DFT results

As measured, CsAu3S2 (P-3m1) has a volume of 28.11 Å³/atom (diffraction). Within HSE06, trigonal cesium gold sulfide (CsAu3S2) [P-3m1, trigonal] is found to have a volume per atom of 32.8 Å³/atom. Zr4PdPt3Ge4 [P-43m] was studied in r²SCAN, where its volume per atom equals 19.5 Å³/atom. rhombohedral ordered Hg0.2Zn0.8Te [R3m, rhombohedral] (P = 1.5 GPa) was studied in LDA, where its volume per atom equals 28.4 Å³/atom. Within LDA, monoclinic silver indium gallium fluoride (Ag2InGaF6) [C2/m, monoclinic] is found to have a volume per atom of 12.9 Å³/atom. rhombohedral ordered Si0.4Ge0.6 [R-3m, rhombohedral] was studied in GFN1-xTB (tight binding), where its volume per atom equals 23.3 Å³/atom. Within MACE-MPA-0 (machine-learned potential), cubic aluminium orthovanadate [F-43m, cubic] (P = 4.5 GPa) is found to have a volume per atom of 20.9 Å³/atom. Within PBEsol, orthorhombic ZnCu2GeS2Se2 [Fmm2, orthorhombic] is found to have a volume per atom of 19.7 Å³/atom. monoclinic Al5NAs2PSb [Cm, monoclinic] was studied in SevenNet-l3i5 (machine-learned potential), where its volume per atom equals 20.8 Å³/atom. Within PBEsol, MgCdO2 [R3m] (at 4 GPa) is found to have a volume per atom of 13.4 Å³/atom. Within r²SCAN, orthorhombic Al2GaNP2 [Imm2, orthorhombic] (P = 4.5 GPa) is found to have a volume per atom of 16.1 Å³/atom. Experiment gives CuInTe2 (I-42d) a volume of 29.33 Å³/atom (diffraction). Within PBEsol, rhombohedral copper indium ditelluride [R3m, rhombohedral] is found to have a volume per atom of 29.5 Å³/atom. Within HSE06+D3, CaMgVI6 [P312] is found to have a volume per atom of 37.0 Å³/atom. Within PBEsol, tetragonal zirconium titanium tantalum germanide (ZrTi2TaGe2) [P4mm, tetragonal] is found to have a volume per atom of 16.7 Å³/atom. Within SevenNet-l3i5 (machine-learned potential), rhombohedral Zr2Au3In2 intermetallic [R-3m, rhombohedral] (remark: doubtful: it relaxed to a cell whose proportions differ from the given one's by over 8%) is found to have a volume per atom of 22.2 Å³/atom. Within PBEsol, tetragonal V3Mo2 intermetallic [I4/mmm, tetragonal] is found to have a volume per atom of 13.8 Å³/atom. Experiment gives AgTi (P4/mmm) a volume of 17.17 Å³/atom (diffraction). Within LDA, gamma-CuTi-type AgTi is found to have a volume per atom of 16.2 Å³/atom.